Simulation summary

ZnTe in F-43m, (110) surface, 4.3 Å film
functional: PBE
IP: 5.30 eV
experimental value: ionisation energy = 5.75 eV ((110) face)

antifluorite sodium sulphide(1 1 0) surface in Fm-3m, No. 225, 11.6 Å slab
functional: PBE
E_surf: 0.39 J m-2

B2 ruthenium aluminide(1 1 0) surface, 6.4 Å slab
functional: r2SCAN
remark: doubtful: it includes the strain energy of another functional's geometry
E_surf: 2.43 J m-2

B1 rubidium chloride(0 0 1) surface, 6.5 Å slab
functional: PBE
remark: doubtful: it includes the strain energy of another functional's geometry
E_surf: 0.10 J m-2